Calculated properties

Q: What does PET-OMat-S (machine-learned potential) give for HfTa5C6 [P-3m1, #164] (-2.4% uniaxial strain along [0001])?
A: The strain energy is 7.886 meV per atom and the uniaxial normal stress (compression negative) is -9.367 GPa.

Q: What does SevenNet-0+D3(BJ) (machine-learned potential) give for HfZrS4 [I41/a, #88]?
A: The atomic volume is 20.1 Å³ per atom.

Q: What does DFT-PBE give for WMoO6 [Amm2, #38] (-1.5% uniaxial strain along [010])?
A: The electron effective mass m* is 0.44 m0.

Q: What does DFT (LDA) give for magnesium sulphide (MgS) [P63mc, #186] (-2.4% biaxial strain in the (0001) plane)?
A: The atomic volume is 21.4 Å³ per atom.
In experiments on unstrained MgS (Fm-3m), the volume is 17.61 Å³/atom (diffraction).

Q: What does PET-MAD-S 1.6 (machine-learned potential) give for K2CdF2Cl2 [I4/mmm, #139]?
A: The frequency of the lowest Γ-point optical mode (negative values denote imaginary frequencies) is -57.67 1/cm.

Task: estimate the EAM (force field) result for α-Zr [P63/mmc] (+2% biaxial strain in the (10-10) plane).
Answer: atomic volume 23.8 Å³ per atom
In experiments on unstrained Zr (P63/mmc), the volume is 23.28 Å³/atom (diffraction).

Task: estimate the PBE+U result for CaMn6O8 [Fm-3m, #225].
Answer: magnetic moment per atom 1.74 μB per atom

Q: What does DFT-PBE give for InAl4P5 [R3m, #160] (-1% uniaxial strain along [0001])?
A: The atomic volume is 21.8 Å³ per atom.

Task: estimate the HSE06@PBE result for cadmium(II) sulfide (CdS) [P63mc, #186] (+3.6% shear strain between [11-20] and [1-100]).
Answer: calculated bandgap energy 1.86 eV
In the lab, unstrained CdS (phase not stated) shows a band gap of 2.42 eV (direct, bulk).

Q: What does revTPSS give for Pb4SSe3 [P4/mmm, #123]?
A: The formation energy per atom is -0.57 eV/atom.

Task: estimate the DFT (r2SCAN) result for tantalum(V) oxide (Ta2O5) [Pmm2, #25] (-1% biaxial strain in the (001) plane).
Answer: atomic volume 12.3 Å³ per atom
Experimentally, unstrained Ta2O5 (Pmmm) has a volume of 12.73 Å³/atom (diffraction).

Task: estimate the DFT (LDA) result for AlB3N4 [Imm2, #44] (at 4.5 GPa) (remark: doubtful).
Answer: hole effective mass mh* harmonically averaged over directions 1.137 m0